Crystal, Symmetry, Functional, Remark, Result, measured
K4IrO4, "C2/m, #12", r2SCAN, -, maximum phonon frequency 718 cm⁻¹; average phonon frequency 240 cm⁻¹; Debye characteristic temperature from the first moment of the phonon spectrum 461 K; maximum phonon gap width Δω_max 159 cm⁻¹; zero-point energy 44.7 meV per atom; heat capacity per unit mass at constant volume and 298 K 0.471 kJ/(kg K), -
Nd2Zr2O7, Fd-3m, r2SCAN, -, maximum phonon frequency 763 cm⁻¹; average phonon frequency 319 cm⁻¹; Debye characteristic temperature from the first moment of the phonon spectrum 611 K; maximum phonon gap width Δω_max 91 cm⁻¹; zero-point energy 59.2 meV per atom; heat capacity per unit mass at constant volume and 298 K 0.377 kJ/(kg K), "Debye temperature = 514 K (pyrochlore, powder, calorimetric, heat capacity)"
magnesium cobalt sulfide (MgCo2S4), "Fd-3m, #227", r2SCAN, -, maximum phonon frequency 440 cm⁻¹; average phonon frequency 279 cm⁻¹; Debye characteristic temperature from the first moment of the phonon spectrum 535 K; maximum phonon gap width Δω_max 15 cm⁻¹; zero-point energy 51.8 meV per atom; heat capacity per unit mass at constant volume and 298 K 0.550 kJ/(kg K), -
Zr3Zn3N, Fd-3m, r2SCAN, -, maximum phonon frequency 536 cm⁻¹; average phonon frequency 204 cm⁻¹; Debye characteristic temperature from the first moment of the phonon spectrum 391 K; maximum phonon gap width Δω_max 188 cm⁻¹; zero-point energy 37.9 meV per atom; heat capacity per unit mass at constant volume and 298 K 0.327 kJ/(kg K), -
NaBa4B3N6, "Im-3m, #229", r2SCAN, -, maximum phonon frequency 1706 cm⁻¹; highest zone-centre LO frequency 1687 cm⁻¹; average phonon frequency 395 cm⁻¹; Debye characteristic temperature from the first moment of the phonon spectrum 758 K; maximum phonon gap width Δω_max 616 cm⁻¹; zero-point energy 73.4 meV per atom, -
CuInSnS4, Imma, r2SCAN, -, maximum phonon frequency 353 cm⁻¹; average phonon frequency 197 cm⁻¹; Debye characteristic temperature from the first moment of the phonon spectrum 378 K; maximum phonon gap width Δω_max 0 cm⁻¹; zero-point energy 36.6 meV per atom; heat capacity per unit mass at constant volume and 298 K 0.376 kJ/(kg K), -
Li4Ga3Si3O12Cl, "P-43n, #218", r2SCAN, -, maximum phonon frequency 1019 cm⁻¹; average phonon frequency 446 cm⁻¹; Debye characteristic temperature from the first moment of the phonon spectrum 856 K; maximum phonon gap width Δω_max 209 cm⁻¹; zero-point energy 83.0 meV per atom; heat capacity per unit mass at constant volume and 298 K 0.716 kJ/(kg K), -
calcium silicofluoride (CaSiF6), "R-3, #148", r2SCAN, -, maximum phonon frequency 838 cm⁻¹; highest zone-centre LO frequency 838 cm⁻¹; average phonon frequency 361 cm⁻¹; Debye characteristic temperature from the first moment of the phonon spectrum 692 K; maximum phonon gap width Δω_max 132 cm⁻¹; zero-point energy 67.1 meV per atom, -
SnMoO2, "P2/c, #13", r2SCAN+U+rVV10, "may be too low, without LO-TO splitting", maximum phonon frequency 559 cm⁻¹, -
ZnIr2Se4, Fd-3m, r2SCAN, -, maximum phonon frequency 255 cm⁻¹; highest zone-centre LO frequency 251 cm⁻¹; average phonon frequency 175 cm⁻¹; Debye characteristic temperature from the first moment of the phonon spectrum 335 K; maximum phonon gap width Δω_max 0 cm⁻¹; zero-point energy 32.5 meV per atom, -
BaPt2P3, "P2_1/c, #14", r2SCAN, -, maximum phonon frequency 494 cm⁻¹; average phonon frequency 220 cm⁻¹; Debye characteristic temperature from the first moment of the phonon spectrum 422 K; maximum phonon gap width Δω_max 30 cm⁻¹; zero-point energy 40.9 meV per atom; heat capacity per unit mass at constant volume and 298 K 0.213 kJ/(kg K), -
CuSn(NH3)2(OH)6, "P-1, #2", r2SCAN+rVV10, -, maximum phonon frequency 3587 cm⁻¹; highest zone-centre LO frequency 3586 cm⁻¹; average phonon frequency 1116 cm⁻¹; Debye characteristic temperature from the first moment of the phonon spectrum 2141 K; maximum phonon gap width Δω_max 1571 cm⁻¹; zero-point energy 207.5 meV per atom, -
Cs2PdH4, "P4_2/mnm, #136", r2SCAN+rVV10, -, maximum phonon frequency 1868 cm⁻¹; average phonon frequency 600 cm⁻¹; Debye characteristic temperature from the first moment of the phonon spectrum 1151 K; maximum phonon gap width Δω_max 664 cm⁻¹; zero-point energy 111.6 meV per atom; heat capacity per unit mass at constant volume and 298 K 0.282 kJ/(kg K), -
CaZnSiO4·H2O, Cc, r2SCAN, -, maximum phonon frequency 3328 cm⁻¹; highest zone-centre LO frequency 3328 cm⁻¹; average phonon frequency 670 cm⁻¹; Debye characteristic temperature from the first moment of the phonon spectrum 1285 K; maximum phonon gap width Δω_max 1275 cm⁻¹; zero-point energy 124.5 meV per atom, -
cesium tetrafluoromanganate(II) (Cs2MnF4), "I4/mmm, #139", r2SCAN+U, -, maximum phonon frequency 427 cm⁻¹; highest zone-centre LO frequency 406 cm⁻¹; average phonon frequency 170 cm⁻¹; Debye characteristic temperature from the first moment of the phonon spectrum 326 K; maximum phonon gap width Δω_max 14 cm⁻¹; zero-point energy 31.6 meV per atom, -
cubic Ti3Sb, -, r2SCAN, -, maximum phonon frequency 275 cm⁻¹; average phonon frequency 183 cm⁻¹; Debye characteristic temperature from the first moment of the phonon spectrum 351 K; maximum phonon gap width Δω_max 13 cm⁻¹; zero-point energy 34.0 meV per atom; heat capacity per unit mass at constant volume and 298 K 0.351 kJ/(kg K), "Debye temperature = 251 K (polycrystal, calorimetric, T³ term of the low-temperature heat capacity)"
CuFe2(AsO4)2(OH)2, "P-1, #2", r2SCAN+U, -, maximum phonon frequency 3612 cm⁻¹; highest zone-centre LO frequency 3612 cm⁻¹; average phonon frequency 547 cm⁻¹; Debye characteristic temperature from the first moment of the phonon spectrum 1049 K; maximum phonon gap width Δω_max 2605 cm⁻¹; zero-point energy 101.6 meV per atom, -
ordered Cu3Ta0.5Nb0.5Te4, "P-4m2, #115", r2SCAN+rVV10, -, maximum phonon frequency 267 cm⁻¹; highest zone-centre LO frequency 267 cm⁻¹; average phonon frequency 135 cm⁻¹; Debye characteristic temperature from the first moment of the phonon spectrum 260 K; maximum phonon gap width Δω_max 36 cm⁻¹; zero-point energy 25.2 meV per atom, -
Li3Ga(BO3)2, "P-1, #2", r2SCAN, -, maximum phonon frequency 1476 cm⁻¹; highest zone-centre LO frequency 1476 cm⁻¹; average phonon frequency 531 cm⁻¹; Debye characteristic temperature from the first moment of the phonon spectrum 1019 K; maximum phonon gap width Δω_max 150 cm⁻¹; zero-point energy 98.8 meV per atom, -
Ba2BiCmO6, "P2_1/c, #14", r2SCAN, -, maximum phonon frequency 623 cm⁻¹; average phonon frequency 243 cm⁻¹; Debye characteristic temperature from the first moment of the phonon spectrum 465 K; maximum phonon gap width Δω_max 82 cm⁻¹; zero-point energy 45.1 meV per atom; heat capacity per unit mass at constant volume and 298 K 0.261 kJ/(kg K), -
copper manganese antimonide (MnCuSb), "F-43m, #216", r2SCAN, -, maximum phonon frequency 207 cm⁻¹; average phonon frequency 138 cm⁻¹; Debye characteristic temperature from the first moment of the phonon spectrum 265 K; maximum phonon gap width Δω_max 0 cm⁻¹; zero-point energy 25.7 meV per atom; heat capacity per unit mass at constant volume and 298 K 0.299 kJ/(kg K), -
Ba2GeO4, Pnma, r2SCAN, -, maximum phonon frequency 757 cm⁻¹; highest zone-centre LO frequency 757 cm⁻¹; average phonon frequency 290 cm⁻¹; Debye characteristic temperature from the first moment of the phonon spectrum 557 K; maximum phonon gap width Δω_max 214 cm⁻¹; zero-point energy 54.0 meV per atom, -
YPtGe, "Pnma, #62", r2SCAN, -, maximum phonon frequency 240 cm⁻¹; average phonon frequency 133 cm⁻¹; Debye characteristic temperature from the first moment of the phonon spectrum 256 K; maximum phonon gap width Δω_max 8 cm⁻¹; zero-point energy 24.8 meV per atom; heat capacity per unit mass at constant volume and 298 K 0.202 kJ/(kg K), -
Sr2CuO2Cl, R-3m, r2SCAN, -, maximum phonon frequency 694 cm⁻¹; highest zone-centre LO frequency 694 cm⁻¹; average phonon frequency 229 cm⁻¹; Debye characteristic temperature from the first moment of the phonon spectrum 440 K; maximum phonon gap width Δω_max 158 cm⁻¹; zero-point energy 42.7 meV per atom, -
ErOF, R-3m, r2SCAN, -, maximum phonon frequency 593 cm⁻¹; highest zone-centre LO frequency 593 cm⁻¹; average phonon frequency 297 cm⁻¹; Debye characteristic temperature from the first moment of the phonon spectrum 570 K; maximum phonon gap width Δω_max 0 cm⁻¹; zero-point energy 55.2 meV per atom, -
C2H10As2N2O4, "C2/c, #15", r2SCAN+rVV10, -, maximum phonon frequency 3126 cm⁻¹; highest zone-centre LO frequency 3126 cm⁻¹; average phonon frequency 1119 cm⁻¹; Debye characteristic temperature from the first moment of the phonon spectrum 2146 K; maximum phonon gap width Δω_max 906 cm⁻¹; zero-point energy 208.0 meV per atom, -
Mg5(BO3)3F, "Pnma, #62", r2SCAN, -, maximum phonon frequency 1423 cm⁻¹; highest zone-centre LO frequency 1423 cm⁻¹; average phonon frequency 522 cm⁻¹; Debye characteristic temperature from the first moment of the phonon spectrum 1002 K; maximum phonon gap width Δω_max 229 cm⁻¹; zero-point energy 97.1 meV per atom, -
CaFeOSe, "Cmc2_1, #36", r2SCAN, -, maximum phonon frequency 612 cm⁻¹; highest zone-centre LO frequency 612 cm⁻¹; average phonon frequency 229 cm⁻¹; Debye characteristic temperature from the first moment of the phonon spectrum 439 K; maximum phonon gap width Δω_max 49 cm⁻¹; zero-point energy 42.5 meV per atom, -
Zr6AlTe2, P-62m, r2SCAN, -, maximum phonon frequency 430 cm⁻¹; average phonon frequency 158 cm⁻¹; Debye characteristic temperature from the first moment of the phonon spectrum 303 K; maximum phonon gap width Δω_max 107 cm⁻¹; zero-point energy 29.4 meV per atom; heat capacity per unit mass at constant volume and 298 K 0.255 kJ/(kg K), -
SrCaTe2, R-3m, r2SCAN+rVV10, -, maximum phonon frequency 217 cm⁻¹; highest zone-centre LO frequency 217 cm⁻¹; average phonon frequency 112 cm⁻¹; Debye characteristic temperature from the first moment of the phonon spectrum 215 K; maximum phonon gap width Δω_max 0 cm⁻¹; zero-point energy 20.8 meV per atom, -
Rb6HgS4, "P6_3mc, #186", r2SCAN+rVV10, -, maximum phonon frequency 251 cm⁻¹; average phonon frequency 109 cm⁻¹; Debye characteristic temperature from the first moment of the phonon spectrum 210 K; maximum phonon gap width Δω_max 35 cm⁻¹; zero-point energy 20.3 meV per atom; heat capacity per unit mass at constant volume and 298 K 0.316 kJ/(kg K), -
LiBaMnO3, Cmcm, r2SCAN+U, -, maximum phonon frequency 655 cm⁻¹; highest zone-centre LO frequency 641 cm⁻¹; average phonon frequency 310 cm⁻¹; Debye characteristic temperature from the first moment of the phonon spectrum 595 K; maximum phonon gap width Δω_max 0 cm⁻¹; zero-point energy 57.7 meV per atom, -